Computed values

We ran r²SCANh on Mg2Cd5Te7 (space group R3m) and found that its calculated min. direct gap is 2.006 eV. We ran GGA-PBEsol on VPt (space group P4/mmm) and found that its Debye temperature Θ_D from the average sound velocity is 448.5 K. When Br6Ni2Zn (space group P-31m, no. 162) is calculated with HSE06 hybrid DFT (remark: doubtful), the electron band mass is 1.81 m0. We ran LDA (VWN) on cuprous ferrite (CuFeO2) (space group P63/mmc, no. 194) (spins parallel) and found that its magnetic moment per atom is 0.25 μB per atom. When CuFeO2 (delafossite, rhombohedral, R-3m) is measured, the saturation moment per atom is 1.25 μB (powder, in a saturating field, 8 K, pulsed-field magnetization). We ran LAK on GeRu4Si (space group Pmn21, no. 31) (remark: doubtful: it includes the strain energy of another functional's geometry) and found that its heat of formation is -0.23 eV/atom. When C2H8ZnN2O4Te2 (space group P21/c, no. 14) (at 8 GPa) is calculated with DD-RSH-CAM, the calculated VBM–CBM gap is 3.79 eV. When Al3In2P4Sb (space group Imm2, no. 44) (on the lattice of In2Al3As4Sb) is calculated with HSE06 hybrid DFT, the calculated VBM–CBM gap is 1.37 eV. We ran HSE06 hybrid DFT on MoN4Na2Si (space group I-4, no. 82) and found that its heat of formation is -0.63 eV/atom.